[HSE] Cd2ZnSe3 (Cmc21, #36), (110) slab, film thickness 4.1 Å: calculated smallest direct gap = 3.279 eV; vs observed: bulk Cd2ZnSe3 (alloy, P63mc): band gap 1.99 eV (295 K, photoluminescence)
[GGA-PBEsol] La2ZnGa3Al4 (P-4m2, #115), point defect Si_{Ga} (5-fold site), site fraction 1/12: density of states within about 0.4 eV of the Fermi level = 0.422 states/eV per atom
[GGA-PBEsol] Y2PtAs2 (P63mc, #186), (11-20) slab, film thickness 8.5 Å: mean distance to the nearest neighbour = 2.678 Å, distance between the film's outermost nuclei = 6.846 Å, shortest distance between two atoms = 2.433 Å
[SevenNet-0 (machine-learned potential)] Cu3TaNbO8 (P1, #1) (remark: not the ground state): shear modulus (Hill average) = 35.27 GPa, Young's modulus (Hill average) = 91.61 GPa, energy of mixing from Cu3Nb2O8 and Cu3Ta2O8 in the P-1 structure = 0.152 meV/atom, Poisson's ratio (Hill average) = 0.299, longitudinal speed of sound in a polycrystal = 4.449 km/s, transverse speed of sound in a polycrystal = 2.384 km/s
[GGA-PBEsol] Mg6Zn2SeS5Te2 (Fmm2, #42): formation energy = -1.08 eV/atom
[HSE] HfPtGe (Pnma), (001) surface, 15.3 Å film (remark: doubtful: it includes the strain energy of another functional's geometry): surface energy = 2.33 J/m2
[r²SCAN] Eu2Se3S (Imm2, #44) (remark: doubtful: it includes the strain energy of another functional's geometry): energy of mixing from EuSe2 and EuS2 in the Immm structure = 20.22 meV/atom
[DFT-LDA] Ga4As3Sb (I-42m, #121), point defect V_{Sb}^0, 40-atom cell, μ_i = μ_i(pure element) (remark: doubtful: it includes the strain energy of another functional's geometry): formation energy = 3.35 eV
[mBEEF] Cu2HfSe3 (P21/m, #11) (remark: doubtful): hole mass (harmonic mean over directions) = 0.790 m_e
[SOGGA] CoCuSn4 (R-3m), (11-20) surface, 6.6 Å film: work function = 4.37 eV
[HSE12s] SrCa5Ag6 (P2/m, #10), point defect V_{Ca}^0 (site 2 of 3), simulation box of 24 atoms: density of states within about 0.4 eV of the Fermi level = 0.499 states/eV per atom
[HSE] MgRh2Si (Cmcm, #63), point defect V_{Rh}^0, 24-atom cell, μ_i = μ_i(pure element) (remark: doubtful: it includes the strain energy of another functional's geometry): formation energy = 2.25 eV
[GGA-PBEsol] ScAuAg (P4/mmm, #123), (110) slab, film thickness 5.0 Å: density of states within about 0.2 eV of the Fermi level = 0.924 states/eV per atom
[TM] Hf3TiIn (Cmcm, #63), point defect Ta_{Hf} (site 2 of 3), dopant: Ta, 3.33%: density of states within about 0.4 eV of the Fermi level = 0.990 states/eV per atom
[r²SCAN] Mg5ZnIn2 (C2/m, #12): lattice constant a = 6.256 Å, lattice constant b = 6.260 Å, lattice constant c = 9.261 Å
[HSE] Hf4InGaN2 (P-6m2), (11-20) surface, 6.4 Å film: density of states within about 0.2 eV of the Fermi level = 0.351 states/eV per atom